WTiO4 [Cmmm] (uniaxial strain ∥ [001]: +1.5%) was studied in DFT (LDA), where its volume equals 10.5 Å³/atom.
Experimentally, Ca3SnO (Pm-3m) has a volume of 22.59 Å³/atom (diffraction). Within SevenNet-l3i5 (machine-learned potential), antiperovskite Ca3SnO [Pm-3m] is found to have a volume of 22.8 Å³/atom.
Measurements on Mg2SiO4 (Pnma) find a volume of 10.34 Å³/atom (diffraction). Mg2SiO4 [P-3m1] was studied in rigid-ion Morse (force field), where its volume equals 10.8 Å³/atom.
Experimentally, Ta (Im-3m) has a volume of 18.06 Å³/atom (diffraction). Within DFT (r2SCAN), bcc Ta is found to have a volume of 18.2 Å³/atom.
In the lab, TiO2 (P42/mnm) shows a volume of 10.39 Å³/atom (diffraction). Within DFT (r2SCAN), TiO2 [P3_121] is found to have a volume of 19.7 Å³/atom.
ZrTa2C3 [C2/m] was studied in DFT-PBE, where its volume equals 11.7 Å³/atom.
Within DFT-PBE, CoAl [Pmm2] is found to have a volume of 12.2 Å³/atom.
Within DFT-PBEsol, Pt3Ni3GeSi2 [I-4m2] (under biaxial strain of +0.75% in the (001) plane) is found to have a volume of 14.3 Å³/atom.
CoNi2Cu [P-6m2] was studied in PET-OMat-S (machine-learned potential), where its volume equals 11.0 Å³/atom.
Within DFT-PBE, ScInN2 [R-3m] (under biaxial strain of +1% in the (10-10) plane) is found to have a volume of 12.6 Å³/atom.
Within DFT-PBEsol, WTeO6 [Fm-3m] is found to have a volume of 13.5 Å³/atom.
Fe2Pt [I4/mmm] was studied in DFT-PBEsol, where its volume equals 12.7 Å³/atom.
Within DFT-PBEsol, Li3FeN2 [Ibam] (uniaxial strain ∥ [010]: -1%) is found to have a volume of 8.5 Å³/atom.
Be5Pd [F-43m] was studied in DFT-PBE, where its volume equals 9.0 Å³/atom.
GaAlPSb [Pm] was studied in PET-OMat-S (machine-learned potential), where its volume equals 25.1 Å³/atom.
Experiment gives W (Im-3m) a volume of 15.85 Å³/atom (diffraction). Within DFT-PBE, W [Im-3m] is found to have a volume of 16.1 Å³/atom.
Within PET-MAD-S 1.6 (machine-learned potential), BaCaZr2O6 [P4/mmm] (under an applied pressure of 5 GPa) is found to have a volume of 13.9 Å³/atom.
In the lab, unstrained SbSI (Pnma) shows a volume of 29.49 Å³/atom (diffraction). Within SevenNet-l3i5+D3(BJ) (machine-learned potential), paraelectric SbSI [Pnma] (uniaxial strain ∥ [010]: +1.2%) is found to have a volume of 29.0 Å³/atom.
In4N3As [Pmm2] was studied in SevenNet-0 (machine-learned potential), where its volume equals 18.8 Å³/atom.
Measurements on Lu2O3 (I213) find a volume of 14.02 Å³/atom (diffraction). Within CHGNet 0.3.0 (machine-learned potential), hexagonal Lu2O3 is found to have a volume of 12.7 Å³/atom.
Within DFT (LDA), GeSSe [P2/m] is found to have a volume of 20.2 Å³/atom.
Experimentally, Ge (Fd-3m) has a volume of 22.64 Å³/atom (298 K, diffraction). Within DFT-PBEsol, Ge [P6_3/mmc] is found to have a volume of 18.5 Å³/atom.
In the lab, unstrained Hg3Bi2S2Cl8 (C2/m) shows a volume of 26.40 Å³/atom (293 K, diffraction). Within PBE+D3(BJ), Hg3Bi2S2Cl8 [C2/m] (-2% biaxial strain in the (001) plane) is found to have a volume of 26.3 Å³/atom.
Within PET-MAD-S 1.6 (machine-learned potential), SrPbGeO4 [P2_12_12_1] (under biaxial strain of +1.5% in the (010) plane) is found to have a volume of 16.0 Å³/atom.